Calculated properties

GaAl2As3 (space group Imm2), at 3 GPa / B3PW91 / calculated smallest direct gap: 2.873 eV
Mg4ZnO5 (space group R-3m), at 12 GPa / DFT-r2SCAN / calculated smallest direct gap: 4.688 eV
In4GaN5 (space group R-3m), on the lattice of Sc4GaN5 / DFT (LDA) / calculated smallest direct gap: 1.068 eV; vs experiment: Ga0.2In0.8N (alloy, P63mc): band gap 0.98 eV (film, 10 K, photoluminescence)
CdZn3Se2Te2 (space group Pm), -1.2% biaxial strain in the (010) plane / DFT-PBEsol / calculated smallest direct gap: 0.587 eV
B4PAsSb2 (space group I-42m), (001)-plane biaxial strain: +1.5% / DFT-PBEsol / calculated smallest direct gap: 0.704 eV
Sc2YN3 (space group Cmcm), on the lattice of Sc2InN3 / HISS+SOC / calculated smallest direct gap: 1.434 eV
SrMgO2 (space group P4/nmm), fixed BaMgO2 cell / GW (G₀W₀@r²SCAN) / calculated smallest direct gap: 4.934 eV
ordered Cd0.25Zn0.75S (space group P3m1) / DFT-r2SCAN / calculated smallest direct gap: 2.080 eV; vs experiment: Cd0.25Zn0.75S (alloy, P63mc): band gap 3.2 eV (film, optical absorption)